cinnabar-type HgSe (space group P3221), +3.6% shear strain between [11-20] and [1-100]; r2SCAN+D3(BJ); energy at which optical absorption first reaches 10 per micrometre 2.257 eV; reflectivity at 589 nm 36.85 %; refractive index at 589 nm 4.079; imaginary refractive index (589 nm) 0.200; refractive index at 193 nm 1.093; imaginary refractive index (193 nm) 1.744; vs experiment: unstrained HgSe (F-43m): refractive index = 3.46 (at 589 nm)
yttrium zinc tin oxide Y$_2$ZnSnO$_6$ (space group C2/m, no. 12); DFT-HSE06; energy at which optical absorption first reaches 10 per micrometre 5.942 eV; reflectivity at 589 nm 10.68 %; refractive index at 589 nm 1.971; imaginary refractive index (589 nm) 0.000; refractive index at 193 nm 2.528; imaginary refractive index (193 nm) 0.266
gallium aluminum nitride GaAl$_2$N$_3$ (space group Imm2, no. 44); MS2; energy at which optical absorption first reaches 10 per micrometre 4.708 eV; reflectivity at 589 nm 14.59 %; refractive index at 589 nm 2.236; imaginary refractive index (589 nm) 0.000; refractive index at 193 nm 2.943; imaginary refractive index (193 nm) 0.825; vs experiment: GaAl2N3 (alloy, P63mc): refractive index = 2.174 (film, in the basal plane, prism coupling at 632.8 nm)
magnesium zirconium titanium oxide Mg$_2$ZrTiO$_6$ (space group R3, no. 146), (11-20) plane strained biaxially by +2%; DFT-HSE06; energy at which optical absorption first reaches 10 per micrometre 5.399 eV; reflectivity at 589 nm 11.68 %; refractive index at 589 nm 2.038; imaginary refractive index (589 nm) 0.000; refractive index at 193 nm 2.175; imaginary refractive index (193 nm) 0.857
magnesium mercury sulfide MgHg$_2$S$_3$ (space group Cc, no. 9); DD-PBE0; energy at which optical absorption first reaches 10 per micrometre 2.757 eV; reflectivity at 589 nm 20.50 %; refractive index at 589 nm 2.620; imaginary refractive index (589 nm) 0.277; refractive index at 193 nm 2.451; imaginary refractive index (193 nm) 1.008
As4Se2S3 (space group C2/c); r2SCAN-L; energy at which optical absorption first reaches 10 per micrometre 1.692 eV; reflectivity at 589 nm 35.90 %; refractive index at 589 nm 3.717; refractive index at 193 nm 1.809; imaginary refractive index (193 nm) 1.776
HfS$_2$Se$_4$Zr$_2$ (space group P3m1, no. 156), (0001) plane strained biaxially by +1.5%, remaining dimensions unchanged; PBEsol0; energy at which optical absorption first reaches 10 per micrometre 2.707 eV; reflectivity at 589 nm 27.51 %; refractive index at 589 nm 3.206; imaginary refractive index (589 nm) 0.000; refractive index at 193 nm 2.601; imaginary refractive index (193 nm) 1.767
As$_4$KN$_3$O$_6$ (space group P6/mmm, no. 191); r2SCAN+D3(BJ); energy at which optical absorption first reaches 10 per micrometre 4.240 eV; reflectivity at 589 nm 11.32 %; refractive index at 589 nm 2.014; imaginary refractive index (589 nm) 0.000; refractive index at 193 nm 2.128; imaginary refractive index (193 nm) 0.766
Sr$_2$SnO$_4$ (strontium orthostannate) (space group P4$_2$/ncm, no. 138), -1% axial strain in the [001] direction; DFT-HSE06; energy at which optical absorption first reaches 10 per micrometre 5.668 eV; reflectivity at 589 nm 8.678 %; refractive index at 589 nm 1.835; imaginary refractive index (589 nm) 0.000; refractive index at 193 nm 2.172; imaginary refractive index (193 nm) 0.233
BeCu$_2$GeS$_4$ (space group I-4, no. 82), (001) plane strained biaxially by -1%; DFT-PBEsol; energy at which optical absorption first reaches 10 per micrometre 1.671 eV; reflectivity at 589 nm 29.77 %; refractive index at 589 nm 2.901; imaginary refractive index (589 nm) 1.143; refractive index at 193 nm 2.479; imaginary refractive index (193 nm) 1.719
Zn2Hg2Se3S (space group Pm); DFT-r2SCAN; energy at which optical absorption first reaches 10 per micrometre 2.075 eV; reflectivity at 589 nm 27.10 %; refractive index at 589 nm 3.084; imaginary refractive index (589 nm) 0.494; refractive index at 193 nm 1.944; imaginary refractive index (193 nm) 1.732
F$_6$GeLiRb (space group P312, no. 149), (11-20) plane strained biaxially by +3%, remaining dimensions unchanged; PBEsol0; energy at which optical absorption first reaches 10 per micrometre 9.931 eV; reflectivity at 589 nm 1.948 %; refractive index at 589 nm 1.324; imaginary refractive index (589 nm) 0.000; refractive index at 193 nm 1.370; imaginary refractive index (193 nm) 0.000
AsO$_6$SbSr (space group P312, no. 149); DFT-HSE06; energy at which optical absorption first reaches 10 per micrometre 5.929 eV; reflectivity at 589 nm 7.923 %; refractive index at 589 nm 1.784; imaginary refractive index (589 nm) 0.000; refractive index at 193 nm 2.150; imaginary refractive index (193 nm) 0.292
lanthanum scandium aluminum oxide LaScAl$_2$O$_6$ (space group P-3m1, no. 164); DFT-r2SCAN; energy at which optical absorption first reaches 10 per micrometre 5.052 eV; reflectivity at 589 nm 11.28 %; refractive index at 589 nm 2.011; imaginary refractive index (589 nm) 0.000; refractive index at 193 nm 2.239; imaginary refractive index (193 nm) 0.545
Ba2ZrPbO6 (space group C2/m); DFT-HSE06; energy at which optical absorption first reaches 10 per micrometre 4.577 eV; reflectivity at 589 nm 12.91 %; refractive index at 589 nm 2.121; imaginary refractive index (589 nm) 0.000; refractive index at 193 nm 2.486; imaginary refractive index (193 nm) 0.144
BaBi2S4 (space group Cmcm), on the lattice of SrBi2S4; DFT-r2SCAN; energy at which optical absorption first reaches 10 per micrometre 2.237 eV; reflectivity at 589 nm 36.64 %; refractive index at 589 nm 4.041; refractive index at 193 nm 1.423; imaginary refractive index (193 nm) 1.555
chalcopyrite silver indium selenide, ε = +2.4% along [001], all other strain components zero; B1WC; energy at which optical absorption first reaches 10 per micrometre 2.164 eV; reflectivity at 589 nm 24.75 %; refractive index at 589 nm 2.906; imaginary refractive index (589 nm) 0.435; refractive index at 193 nm 2.377; imaginary refractive index (193 nm) 1.518; vs experiment: unstrained AgInSe2 (chalcopyrite, I-42d): refractive index = 2.62 (at 10600 nm)
O (oxygen) (space group R-3m, no. 166), pressurized to 1.5 GPa; revTPSS; energy at which optical absorption first reaches 10 per micrometre 6.636 eV; reflectivity at 589 nm 3.652 %; refractive index at 589 nm 1.472; imaginary refractive index (589 nm) 0.000; refractive index at 193 nm 2.105; imaginary refractive index (193 nm) 0.049; vs experiment: O2 (solid) at ambient pressure: refractive index = 1.25 (4 K)
MgC2 (space group P42/mnm), +1.6% biaxial strain in the (001) plane; DFT-HSE06; energy at which optical absorption first reaches 10 per micrometre 5.794 eV; reflectivity at 589 nm 11.31 %; refractive index at 589 nm 2.014; imaginary refractive index (589 nm) 0.000; refractive index at 193 nm 2.809; imaginary refractive index (193 nm) 1.213
Cs2LaYO4 (space group P2/m); DFT-PBEsol; energy at which optical absorption first reaches 10 per micrometre 4.584 eV; reflectivity at 589 nm 13.75 %; refractive index at 589 nm 2.178; imaginary refractive index (589 nm) 0.000; refractive index at 193 nm 2.349; imaginary refractive index (193 nm) 0.953
sodium manganese tin sulfide Na$_2$MnSnS$_4$ (space group I-4, no. 82); DFT-PBEsol; energy at which optical absorption first reaches 10 per micrometre 2.688 eV; reflectivity at 589 nm 20.38 %; refractive index at 589 nm 2.593; imaginary refractive index (589 nm) 0.343; refractive index at 193 nm 2.043; imaginary refractive index (193 nm) 1.539
BiMgN$_4$SbZn (space group Pc, no. 7), (001) plane strained biaxially by +2%, remaining dimensions unchanged; DFT-r2SCAN; energy at which optical absorption first reaches 10 per micrometre 1.895 eV; reflectivity at 589 nm 37.77 %; refractive index at 589 nm 3.619; imaginary refractive index (589 nm) 1.388; refractive index at 193 nm 2.103; imaginary refractive index (193 nm) 1.458
magnesium lanthanum tantalum oxide Mg$_2$LaTaO$_6$ (space group R-3, no. 148), pressurized to 7.5 GPa; DFT-HSE06; energy at which optical absorption first reaches 10 per micrometre 6.152 eV; reflectivity at 589 nm 10.52 %; refractive index at 589 nm 1.960; imaginary refractive index (589 nm) 0.000; refractive index at 193 nm 3.080; imaginary refractive index (193 nm) 0.701
MgSe$_2$Te$_2$Zn$_3$ (space group Cmm2, no. 35); DFT-r2SCAN; energy at which optical absorption first reaches 10 per micrometre 3.037 eV; reflectivity at 589 nm 23.46 %; refractive index at 589 nm 2.864; refractive index at 193 nm 1.998; imaginary refractive index (193 nm) 2.077